DFT results

Calculations on Zr3Si2GeN8 (Cm) (at 10 GPa) with HSE06 hybrid DFT yield an atomic volume of 10.5 Å^3/atom.
With MS-PBEl, we obtain for AlSn (P-6m2) an atomic volume of 22.1 Å^3/atom.
With MACE-MPA-0 (machine-learned potential), we obtain for Sc2GeN (P63/mmc) an atomic volume of 15.5 Å^3/atom.
Calculations on Mg2ZnCdO4 (C2/m) with vdW-DF2 yield an atomic volume of 11.3 Å^3/atom.
With MACE-MPA-0 (machine-learned potential), we obtain for SrCoNiP2 (strontium cobalt nickel phosphide) (F222) (I-4m2 ordering) an atomic volume of 17.0 Å^3/atom.
Calculations on Mg4Pt2GaSn intermetallic (P-6m2) (uniaxially strained by +0.5% along [1-100]) with GGA-PBEsol yield an atomic volume of 18.5 Å^3/atom.
Calculations on CsRb3Pd2H8 (cesium rubidium palladium hydride) (P-4) (pressure: 2 GPa) with HSE06 hybrid DFT yield an atomic volume of 19.8 Å^3/atom.
Calculations on AgTaNbSb3 (silver tantalum niobium antimonide) (I212121) with PET-OMat-S (machine-learned potential) yield an atomic volume of 21.3 Å^3/atom.
With GGA-PBEsol, we obtain for HfTi3C2N2 (Pmmm) (under biaxial strain of -1% in the (001) plane) an atomic volume of 10.1 Å^3/atom.
Calculations on Hf2TaWNi2Si6 (Cm) with r2SCAN meta-GGA yield an atomic volume of 14.9 Å^3/atom.
Calculations on Mn5Ga2Sn intermetallic (I-4m2) with HSE06 hybrid DFT (remark: not the ground state) yield an atomic volume of 17.7 Å^3/atom.
Calculations on Na3GaI4 (sodium gallium iodide) (I4/mmm) (uniaxially strained by +3% along [110]) with HSE06 hybrid DFT yield an atomic volume of 35.4 Å^3/atom.
With MACE-MPA-0 (machine-learned potential), we obtain for Sr4SnGeO8 (Cmmm) an atomic volume of 14.3 Å^3/atom.
Calculations on InCoGaF6 (C2) with r2SCAN+rVV10 yield an atomic volume of 15.6 Å^3/atom.
Calculations on C6Cl6 (P21/c) with r2SCAN+D3(BJ)-ATM yield an atomic volume of 18.5 Å^3/atom.
Measurements on unstrained Ba2YNbO6 (Fm-3m) find a volume of 14.99 Å³/atom (diffraction). Calculations on cubic double perovskite Ba2YNbO6 (under biaxial strain of +2.4% in the (001) plane) with r2SCAN meta-GGA yield an atomic volume of 15.7 Å^3/atom.